r2SCAN predicts that monoclinic La<sub>3</sub>Al<sub>15</sub>Si<sub>5</sub>O<sub>37</sub> (#9) (remark: doubtful: the cell isn't fully relaxed) has a formation enthalpy of -3.17 eV per atom.
HSE06 predicts that cubic W (tungsten) (#227) has a calculated bandgap of 0.00 eV. In the lab, W (Im-3m) shows a band gap of 0 eV (a metal, no gap).
PET-OMat-S (machine-learned potential) predicts that orthorhombic LaPtGa<sub>2</sub> (#65) ((010) biaxial strain, ε = -3%) has a strain energy of 18.12 meV/atom and an average in-plane stress (tensile positive) of -4.490 GPa.
TM gives monoclinic Ca<sub>2</sub>Pb<sub>3</sub>O<sub>8</sub> (#12) (remark: doubtful: it includes the strain energy of another functional's geometry) a formation enthalpy of -1.65 eV per atom.